DFT results

Compound & Symmetry & System & lab value & Theory & Remark & Result \\
\hline
ScWMo₄ & C2/m & uniaxial ε_[001] = +2%, ε⊥ = 0 & - & r2SCAN & - & DOS near EF (about ±0.2 eV) 0.670 states/eV per atom; strain energy per atom 7.073 meV atom⁻¹; uniaxial stress σ (positive in tension) 6.966 GPa \\
Cr₂Pd₃Pt₅ & Pm & antiferromagnetic order between adjacent (001) planes & - & vdW-DF2 & - & net spin moment 0.00 μ_B/atom \\
Pd9CuSn2 & P4/mmm & -1% uniaxial strain along [110] & - & PET-OMat-S (machine-learned potential) & - & V/N 15.8 A^3/atom \\
Mg3Zn3Se4Te2 & P3m1 & - & - & PET-OMAD-S (machine-learned potential) & - & V/N 26.2 A^3/atom \\
Cd₂As₃I & C2/c & (010) in-plane biaxial strain of +1% & Cd2As3I (C2/c): a = 8.436, b = 9.594, c = 7.952 Å (diffraction structure refinement, on the paper's own axes) & r2SCAN & - & a-axis lattice constant 8.610 Å; cell parameter along the b axis 9.599 Å; c-axis lattice parameter 8.132 Å; D_calc 5.793 g/cm^3; mean nearest-neighbor separation 2.614 Å; minimum distance from Cd to its nearest neighbors 2.678 Å \\
CHN₅O₃ & Cc & - & - & DD-r2SCANH & - & calculated lowest direct bandgap 7.114 eV \\
MoIrAu & P2₁/m & - & - & LDA & doubtful: it includes the strain energy of another functional's geometry & formation enthalpy 0.01 eV per atom \\
H₃GaNF₃ & Aem2 & +2.25% (010) biaxial strain, out-of-plane dimension fixed & - & r2SCAN & - & me* 0.54 mₑ \\
cubic Laves phase EuRh₂ & - & (001) in-plane biaxial strain of -1.2% & unstrained EuRh2 (Fd-3m): volume 17.73 Å³/atom (diffraction) & PBEsol & - & V/N 17.4 A^3/atom \\
CuGaSTe & Cc & - & - & HSE06 & - & formation enthalpy -0.54 eV per atom \\
Ir₃Fe₃Cu₂ & Cmmm & (001) in-plane biaxial strain of -3.6% & - & PBEsol+DMFT & - & largest local d moment surviving at long times in the paramagnet 2.264 Bohr magnetons; largest equal-time local magnetic moment of any d shell 2.571 Bohr magnetons \\
In₃Te₄ & C2/m & - & - & r2SCAN & - & DOS near EF (about ±0.2 eV) 0.270 states/eV per atom \\
Sr3Sb2P & P-62m & +1.2% shear strain between [1-100] and [11-20] & - & GAM & - & strain energy per atom 0.278 meV atom⁻¹; shear stress τ 0.209 GPa \\
Pt₅Cd & Cmmm & - & - & PBEsol & - & reflectance at 589 nm 70.06 %; index of refraction at 589 nm 2.211; k (193 nm) 1.611 \\
C₁₇H₁₅NO₄ & P1 & (001) in-plane biaxial strain of +2% & unstrained C17H15NO4 (P1): volume 10.02 Å³/atom (293 K, diffraction) & r2SCAN+D3(BJ) & - & V/N 9.4 A^3/atom \\
V₃Cr₄Si & Pmmm & - & - & PBEsol & - & V/N 11.8 A^3/atom \\
H₆NiO₃F₃ & R3m & - & - & HLE17 & - & DOS near EF (about ±0.4 eV) 0.201 states/eV per atom; near-EF spin polarization 99.62 %; max. atomic spin moment ms 1.008 Bohr magnetons \\
Bi₂Si₂O₇ & C2/m & - & - & MACE-MPA-0 (machine-learned potential) & - & V/N 14.3 A^3/atom \\
1T-HfSe₂ & - & - & - & LDA & - & me* 0.42 mₑ \\
Mg₄Ti₄FeRu₃Ni₄ & P4̄3m & - & - & PET-OMat-S (machine-learned potential) & - & lowest zone-centre optic mode frequency (negative when imaginary) 130.9 cm^-1 \\
Cd₄SSeTe₂ & I4̄2m & - & - & rVV10 & - & V/N 32.1 A^3/atom \\
HfZr₂Mg₃ & I4/mmm & - & - & optB88-vdW & - & calculated band gap 0.00 eV \\
CdGaPSe & R3m & - & - & PET-OMat-S (machine-learned potential) & - & elastic constant C44 25.00 GPa; Voigt-Reuss-Hill Poisson ratio ν_VRH 0.282; vL (polycrystal) 4.393 km/s; transverse elastic wave velocity in the polycrystal 2.421 km/s; θD from elastic constants 275.3 K \\
Au₂Ag₆Bi & Immm & under 3 GPa pressure & - & PBEsol & - & calculated band gap 0.00 eV \\
Cs₂Ca₂PAs & P4mm & using the Cs₂Sr₂PAs cell parameters & - & PBEsol+D3(BJ) & - & calculated band gap 1.39 eV \\
LiBa₂CuO₄ & P4/mmm & - & - & PBEsol0 & - & calculated band gap 2.71 eV \\
NpS & Fm3̄m & - & ordered moment 0.7 μB (for Np) & HSE06+SOC & - & max. atomic spin moment ms 3.304 Bohr magnetons; largest orbital moment magnitude on any atom 5.058 Bohr magnetons \\
CdSnSTe & P4/mmm & under 2 GPa pressure & - & r2SCAN & - & a-axis lattice constant 4.235 Å; c-axis lattice parameter 5.708 Å; D_calc 6.339 g/cm^3; mean nearest-neighbor separation 2.854 Å; mean distance between the cadmium site and the 6 closest atoms 2.948 Å \\
CH₆N₄O₄ & P2₁/c & under 2 GPa pressure & - & PBEsol+D3 & doubtful & me* 3.88 mₑ \\
RaCr₂Bi₂ & I4/mmm & under 2 GPa pressure & - & r2SCAN & - & DOS near EF (about ±0.2 eV) 0.478 states/eV per atom; max. atomic spin moment ms 3.955 Bohr magnetons \\
Ba2SrHgO4 & P2/m & - & - & PBEsol & - & me* 0.37 mₑ \\
YCoAlGa & Cmc2₁ & - & - & r2SCAN & - & V/N 17.4 A^3/atom \\